{"formula": "CdPbBr2I2", "sg": "#12", "case": "sheared by +2.25% between the [010] and [001] axes", "xc": "HISS", "calculated minimum direct band gap [eV]": 4.009}
{"formula": "LaSbS2F2", "sg": "#31", "xc": "DFT-r2SCAN", "calculated minimum direct band gap [eV]": 2.116}
{"formula": "SnGe3Si8", "sg": "#156", "xc": "TASK", "calculated minimum direct band gap [eV]": 1.054}
{"formula": "Ga4Al2PSb5", "sg": "P3m1", "xc": "DFT-r2SCAN", "calculated minimum direct band gap [eV]": 0.209}
{"formula": "HfSe3 (hafnium triselenide)", "sg": "#11", "case": "[010] axis strained uniaxially by -1.5%", "xc": "HISS", "calculated minimum direct band gap [eV]": 1.482}
{"formula": "Ca4As2HBr", "sg": "#166", "case": "at the lattice parameters of Sr4As2HBr", "xc": "DFT-r2SCAN", "calculated minimum direct band gap [eV]": 2.307}
{"formula": "SnMgNa2Se4", "sg": "#82", "case": "pressure: 2 GPa", "xc": "DFT-HSE06", "calculated minimum direct band gap [eV]": 2.575}
{"formula": "Zn2HgCd3Te6", "sg": "#8", "case": "biaxial ε∥ = +2%, (100) plane", "xc": "DFT-HSE06", "calculated minimum direct band gap [eV]": 1.208, "strain-induced change in total energy [meV per atom]": 3.865, "average in-plane stress (σxx + σyy)/2 (tensile > 0) [GPa]": 0.921}
{"formula": "Bi3AsS6", "sg": "#160", "xc": "GW (G0W0 from HSE06)", "calculated minimum direct band gap [eV]": 0.849}
{"formula": "1T-HfSe2", "sg": "P-3m1", "case": "+1% uniaxial strain along [0001], other dimensions held", "expt.": "unstrained HfSe2 (1T, P-3m1): smallest direct gap = 2.02 eV (reflectivity)", "xc": "rev-vdW-DF2", "calculated minimum direct band gap [eV]": 1.391}
{"formula": "Cu2HgSiS4", "sg": "Pc", "xc": "AK13", "calculated minimum direct band gap [eV]": 1.434}
{"formula": "GaNbO4 (gallium orthoniobate)", "sg": "#82", "xc": "GW (G0W0 from HSE06)", "calculated minimum direct band gap [eV]": 7.570}
{"formula": "ordered Sr0.75Ba0.25S", "sg": "#65", "xc": "DFT (LDA)", "calculated minimum direct band gap [eV]": 2.172}
{"formula": "ordered Cs0.5K0.5BiO2", "sg": "#5", "xc": "DFT-PBEsol", "calculated minimum direct band gap [eV]": 2.137}
{"formula": "MgCN2 (magnesium carbodiimide)", "sg": "#62", "xc": "N12", "calculated minimum direct band gap [eV]": 4.577}
{"formula": "ordered MgS0.5Se0.5", "sg": "#166", "case": "pressure: 10 GPa", "xc": "DFT-PBEsol", "calculated minimum direct band gap [eV]": 3.029}
{"formula": "RbYO2", "sg": "P63/mmc", "xc": "DFT-r2SCAN", "calculated minimum direct band gap [eV]": 4.561}
{"formula": "ordered Mg0.5Zn0.5PbSe2", "sg": "#111", "xc": "HSEsol", "calculated minimum direct band gap [eV]": 1.692, "hole effective mass (harmonic mean over directions) [m_e]": 0.442}
{"formula": "IrCsS2", "sg": "#166", "xc": "DFT-HSE06", "calculated minimum direct band gap [eV]": 2.506}
{"formula": "alpha-PbO", "sg": "P4/nmm", "case": "+1.5% biaxial strain in the (110) plane", "expt.": "unstrained PbO (P4/nmm): smallest direct gap = 2.84 eV (300 K, optical absorption)", "xc": "B3PW91", "calculated minimum direct band gap [eV]": 3.527}
{"formula": "PoGa2S4", "sg": "#87", "case": "biaxial ε∥ = +2.4%, (001) plane", "xc": "RS-DDH", "calculated minimum direct band gap [eV]": 2.914}
{"formula": "RhAgCs2H6", "sg": "#164", "xc": "DFT-HSE06", "calculated minimum direct band gap [eV]": 3.685}
{"formula": "AlB2P2Sb", "sg": "#156", "xc": "DFT-HSE06", "calculated minimum direct band gap [eV]": 1.326, "hole effective mass (harmonic mean over directions) [m_e]": 0.281}
{"formula": "zinc-blende beryllium telluride", "case": "[001] axis strained uniaxially by -0.75%", "expt.": "unstrained BeTe (F-43m): smallest direct gap = 4.1 eV (298 K)", "xc": "DFT-HSE06", "calculated minimum direct band gap [eV]": 4.448}
{"formula": "SrCO3 (strontium carbonate)", "sg": "#44", "case": "at the lattice parameters of BaCO3", "xc": "DFT-PBEsol", "calculated minimum direct band gap [eV]": 4.152}
{"formula": "LaO2", "sg": "#12", "xc": "DFT-HSE06", "calculated minimum direct band gap [eV]": 5.471}
{"formula": "MoSeTe", "sg": "#160", "xc": "DFT (LDA)", "calculated minimum direct band gap [eV]": 1.300}
{"formula": "BaN6 (barium diazide)", "sg": "#70", "xc": "DFT-HSE06", "calculated minimum direct band gap [eV]": 5.043}
{"formula": "AuSr2N", "sg": "#166", "xc": "WC", "calculated minimum direct band gap [eV]": 0.543}
{"formula": "CdCaSrTeO6", "sg": "#8", "case": "at the lattice parameters of SrCaMgTeO6", "xc": "DFT-HSE06", "calculated minimum direct band gap [eV]": 4.283}
{"formula": "ordered In0.6Al0.4P0.8Sb0.2", "sg": "#160", "xc": "r2SCAN+D3(BJ)-ATM", "remark": "doubtful: the gap is so narrow that the bands may be crossed or inverted", "calculated minimum direct band gap [eV]": 0.058}
{"formula": "Pd4Zr3As4", "sg": "#121", "xc": "DD-r2SCANH", "calculated minimum direct band gap [eV]": 1.173}